{"compound": "SnSi5", "space_group": "P-3m1", "system": "on the lattice of GeSi5", "method": "GGA-PBEsol", "DOS near EF (about ±0.4 eV) [states/eV per atom]": 0.188}
{"compound": "Tl3AsSe3", "space_group": "R3m", "system": "+2.25% uniaxial strain along [1-100], other dimensions held", "method": "HSE06@PBE", "calculated smallest direct gap [eV]": 1.088, "expt.": "unstrained Tl3AsSe3 (R3m): band gap = 1.3 eV"}
{"compound": "CoMoIrRh", "space_group": "Pmmm", "method": "DFT-LDA", "formation energy [eV atom⁻¹]": -0.18}
{"compound": "BaTeH6", "space_group": "C2", "method": "r²SCAN", "remark": "doubtful", "hole effective mass mh* harmonically averaged over directions [mₑ]": 1.180}
{"compound": "TcCuF6", "space_group": "R-3, rhombohedral", "method": "SCAN+rVV10", "remark": "doubtful: it includes the strain energy of another functional's geometry", "formation energy [eV atom⁻¹]": -2.03}
{"compound": "KBaBi", "space_group": "F-43m, cubic", "method": "CAM-B3LYP", "calculated smallest direct gap [eV]": 4.055, "G_Hill [GPa]": 10.67, "E_Hill [GPa]": 27.05, "elastic stiffness constant C11 [GPa]": 36.24, "elastic stiffness constant C12 [GPa]": 10.91, "elastic stiffness constant C44 [GPa]": 9.52}
{"compound": "MgHgCdTe3", "space_group": "P3m1", "method": "GGA-PBEsol", "average electron effective mass [mₑ]": 0.04}
{"compound": "La3TiAl2O9", "space_group": "P-3m1, trigonal", "system": "at a pressure of 6 GPa", "method": "HSE", "net spin moment [Bohr magnetons per atom]": 0.07}
{"compound": "SrPb2SnTe3S", "space_group": "Pm", "system": "+1% uniaxial strain along [100]", "method": "r²SCAN", "hole effective mass mh* harmonically averaged over directions [mₑ]": 0.156, "strain-induced change in total energy [meV atom⁻¹]": 0.311, "σ (uniaxial, tension positive) [GPa]": 0.313}
{"compound": "AlGaTe2", "space_group": "P4/nmm, tetragonal", "system": "under biaxial strain of -1% in the (001) plane", "method": "PET-OMat-S (machine-learned potential)", "strain-induced change in total energy [meV atom⁻¹]": 1.162, "mean biaxial stress (tension positive) [GPa]": -0.722}
{"compound": "LuI3", "space_group": "P63/m, hexagonal", "method": "rev-vdW-DF2", "hole effective mass mh* harmonically averaged over directions [mₑ]": 0.432}
{"compound": "RbK4AgAs2", "space_group": "R-3m, rhombohedral", "method": "HLE16", "average electron effective mass [mₑ]": 0.28}
{"compound": "Ne", "space_group": "Fm-3m", "system": "at 4.5 GPa", "method": "DFT-LDA", "calculated band gap [eV]": 12.17, "expt.": "Ne (solid) at ambient pressure: band gap = 21.69 eV (ionization to conduction band bottom)"}
{"compound": "Zr5Te4", "space_group": "I4/m, tetragonal", "system": "under biaxial strain of -3% in the (001) plane", "method": "r²SCAN", "unit-cell edge length a [Å]": 10.53, "unit-cell parameter c [Å]": 3.973, "density ρ [g/cm^3]": 7.280, "average nearest-neighbor distance ⟨dNN⟩ [Å]": 2.913, "shortest center-to-vertex distance in the Zr coordination polyhedron [Å]": 2.898, "longest Zr bond length in the first coordination shell [Å]": 3.141, "expt.": "unstrained Zr5Te4 (I4/m): a = 10.766, c = 3.842 Å (293 K, diffraction)"}
{"compound": "α-Bi2SeO5", "system": "under +3.6% shear between [001] and [100]", "method": "rVV10", "average electron effective mass [mₑ]": 0.64}
{"compound": "Hf2Co6C", "space_group": "Fm-3m, cubic", "method": "WC", "remark": "doubtful: the run may have ended in a false, metastable or unconverged electronic or spin state", "DOS near EF (about ±0.2 eV) [states/eV per atom]": 0.964, "maximum site-projected spin moment [μ_B]": 0.000}
{"compound": "IrPt8", "space_group": "I4/mmm", "method": "r²SCAN", "atomic volume [Å³/atom]": 15.2}
{"compound": "Ta2Pt2S6TeSe", "space_group": "Cm, monoclinic", "method": "rev-vdW-DF2", "remark": "doubtful: it includes the strain energy of another functional's geometry", "formation energy [eV atom⁻¹]": -0.67}
{"compound": "AlGaP2Te4Se4", "space_group": "P1, triclinic", "system": "ε = +1% along [100], all other strain components zero", "method": "r²SCAN", "calculated smallest direct gap [eV]": 0.944}
{"compound": "SrGaTaS5", "space_group": "C2/c, monoclinic", "method": "r²SCAN", "calculated smallest direct gap [eV]": 0.479}
{"compound": "Cr6SnSi", "space_group": "P-3", "method": "GGA-PBEsol", "calculated band gap [eV]": 0.00}
{"compound": "La4Ta2O11", "space_group": "P-1, triclinic", "method": "GGA-PBEsol", "calculated smallest direct gap [eV]": 3.311}
{"compound": "HfSnTe4", "space_group": "P-3m1, trigonal", "system": "at a pressure of 4 GPa", "method": "HSE12", "calculated band gap [eV]": 0.00}
{"compound": "Ba2UCrO6", "space_group": "Fm-3m, cubic", "method": "GGA-PBEsol", "density ρ [g/cm^3]": 7.844, "average nearest-neighbor distance ⟨dNN⟩ [Å]": 2.185, "unit-cell edge length a [Å]": 8.240, "average distance from the Cr site to its 6 nearest neighbors [Å]": 1.983, "expt.": "a = 8.297 Å (experimental value quoted from Galasso)"}